Computed values

crystal  space group  functional  calculated least direct gap [eV]  experiment
SnP₂S₆  R3, #146  HSE06  2.23  -
potassium germanium chloride (KGeCl₃)  P2₁2₁2₁, #19  HSE06  4.79  -
Ag₂PdBr₆  P3̄1c, #163  HSE06  0.88  -
antimony trioxide (Sb₂O₃)  Pna2₁, #33  GGA-PBE  3.13  Sb2O3 (Pccn): band gap = 3.32 eV (powder, UV-Vis diffuse reflectance)
Ca₂HfTe₄  Cmmm, #65  HSE06  1.13  -
PbNi₃O₆  C2/m, #12  HSE06  1.56  -
KH2I2  P-4m2  HSE06  2.24  -
aluminum monosulfide (AlS)  R3m, #160  r2SCAN+rVV10  2.84  -